Computed values

formula & symmetry & functional & result & observed \\
\hline
rhombohedral lanthanum cobalt manganese oxide & - & r2SCAN+U & calculated minimum direct band gap 2.09 eV & - \\
Ba$_{4}$ZnS$_{5}$ & C2/m & HSE06 hybrid DFT & calculated minimum direct band gap 3.07 eV & - \\
Cs$_{2}$PdAu$_{2}$(CN)$_{4}$ & P$\bar{1}$ & r2SCANh & calculated minimum direct band gap 3.10 eV; calculated E$_{g}$^SOC 2.89 eV; calculated density 4.87 g/cm³; E$_{compound}$ − E$_{competing}$ phases 240 meV atom⁻¹ & - \\
Rb$_{2}$HgF$_{4}$ & P4/mmm & HSE06 hybrid DFT & calculated minimum direct band gap 4.38 eV; calculated density 5.64 g/cm³; E$_{compound}$ − E$_{competing}$ phases 42 meV atom⁻¹ & - \\
silver gallium diselenide & P$\bar{4}$m2 & HSE06 hybrid DFT & calculated minimum direct band gap 0.95 eV & AgGaSe2 (I-42d): band gap 1.83 eV \\
Na$_{3}$LuF$_{6}$ & P$\bar{3}$1c & r2SCAN meta-GGA & calculated minimum direct band gap 6.60 eV & - \\
Li2CaTiO4 & Pc & r2SCAN+U & calculated minimum direct band gap 5.39 eV & - \\
CuZn$_{2}$GaS$_{4}$ & I$\bar{4}$ & HSE06 hybrid DFT & calculated minimum direct band gap 2.52 eV & - \\
Ba5Te4S & R-3m & DFT (PBE) & calculated minimum direct band gap 1.96 eV & - \\
NaIn$_{2}$GaF$_{6}$ & Fm$\bar{3}$m & HSE06 hybrid DFT & calculated minimum direct band gap 4.08 eV & - \\
Be2MnF6 & C2/c & r2SCAN+U+rVV10 & calculated minimum direct band gap 5.05 eV & - \\
half-Heusler FeZrTe & - & DFT (PBE) & calculated minimum direct band gap 1.75 eV & - \\